Computed values

Task: estimate the PBE result for PdNiZn2 (Pmmm) (+1.2% shear strain between [100] and [001]).
Answer: N(E) within ~0.2 eV of E_F 0.284 states/eV per atom, average band velocity magnitude at E_F 7.853 10⁵ m/s, strain-induced change in total energy 0.263 meV/atom and shearing stress 0.583 GPa

Task: estimate the rev-vdW-DF2 result for B2 RuAl (Pm-3m) (on the lattice of RuGa).
Answer: N(E) within ~0.2 eV of E_F 0.832 states/eV per atom, average band velocity magnitude at E_F 5.396 10⁵ m/s, Voigt–Reuss–Hill shear modulus 98.68 GPa, isotropic Young's modulus in the Voigt–Reuss–Hill (VRH) scheme 251.0 GPa, c11 289.8 GPa and c12 130.1 GPa
In experiments on unstrained RuAl (Pm-3m), the shear modulus is 106 GPa (polycrystal, experimental column of Table 8) and the Young's modulus is 267 GPa.

Q: What does PBE give for CuLa2S6V (Fm-3m)?
A: The N(E) within ~0.2 eV of E_F is 0.560 states/eV per atom, the spin polarisation in the vicinity of the Fermi level is 52.54 % and the highest spin magnetic moment among all atomic sites is 0.723 Bohr magnetons.

Q: What does WC give for In2S (Pn-3m)?
A: The N(E) within ~0.2 eV of E_F is 1.151 states/eV per atom.

Task: estimate the PBEsol result for Sr2NbTiO6 (P4/mmm).
Answer: N(E) within ~0.2 eV of E_F 0.194 states/eV per atom

Task: estimate the PBE result for BBi4GaSb2 (P3m1).
Answer: N(E) within ~0.2 eV of E_F 0.306 states/eV per atom

Q: What does PBE give for B2 MnNi (Pm-3m)?
A: The N(E) within ~0.2 eV of E_F is 0.758 states/eV per atom, the average band velocity magnitude at E_F is 3.590 10⁵ m/s, the spin polarisation in the vicinity of the Fermi level is -57.98 %, the Voigt–Reuss–Hill shear modulus is 38.14 GPa, the isotropic Young's modulus in the Voigt–Reuss–Hill (VRH) scheme is 105.4 GPa and the c11 is 154.3 GPa.

Task: estimate the PBEsol result for ZrHf2C3 (P-3m1).
Answer: N(E) within ~0.2 eV of E_F 0.144 states/eV per atom, Drude plasma energy ħω_p averaged over directions 3.388 eV, in-plane Drude plasma frequency 3.377 eV, Drude ħω_p (c-axis component) 3.410 eV, direction-averaged ρλ 28.90 10⁻¹⁶ Ω m² and in-plane ρ_0 × λ (⊥ c) 29.15 10⁻¹⁶ Ω m²

Q: What does PBEsol+SOC give for hexagonal Ag2O (P-3m1) (+4.5% biaxial strain in the (0001) plane, other dimensions held)?
A: The N(E) within ~0.2 eV of E_F is 0.649 states/eV per atom and the average band velocity magnitude at E_F is 3.512 10⁵ m/s.

Task: estimate the r2SCAN result for AgCuAl2 (P-6m2) (-1.5% biaxial strain in the (0001) plane).
Answer: N(E) within ~0.2 eV of E_F 0.202 states/eV per atom and avg. in-plane stress (+ = tension) -3.851 GPa

Q: What does PBE give for a sheet of TiSTe (+0.75% uniaxial strain in its plane, at right angles to a shortest lattice vector)?
A: The N(E) within ~0.2 eV of E_F is 0.289 states/eV per atom.

Q: What does rSCAN give for HfSnS4 (Cmmm)?
A: The N(E) within ~0.2 eV of E_F is 0.035 states/eV per atom.

Task: estimate the r²SCAN+D3(BJ) result for CdN2Si (P-6m2) (constrained to the HgSiN2 lattice).
Answer: N(E) within ~0.2 eV of E_F 0.472 states/eV per atom and average band velocity magnitude at E_F 3.818 10⁵ m/s

Task: estimate the r2SCAN result for NbO6RuSr2 (I4/m) ((001) plane strained biaxially by -0.8%).
Answer: N(E) within ~0.2 eV of E_F 0.273 states/eV per atom, spin polarisation in the vicinity of the Fermi level -99.65 %, highest spin magnetic moment among all atomic sites 0.802 Bohr magnetons, strain-induced change in total energy 1.659 meV/atom and avg. in-plane stress (+ = tension) -2.620 GPa

Task: estimate the PBE result for an isolated sheet of NbSSe (constrained to the MoSeS lattice).
Answer: N(E) within ~0.2 eV of E_F 0.906 states/eV per atom

Task: estimate the PBEsol result for TiV2RuO6 (R3) (-0.5% biaxial strain in the (0001) plane).
Answer: N(E) within ~0.2 eV of E_F 0.482 states/eV per atom, spin polarisation in the vicinity of the Fermi level 66.52 %, highest spin magnetic moment among all atomic sites 1.665 Bohr magnetons, strain-induced change in total energy 0.398 meV/atom and avg. in-plane stress (+ = tension) -1.097 GPa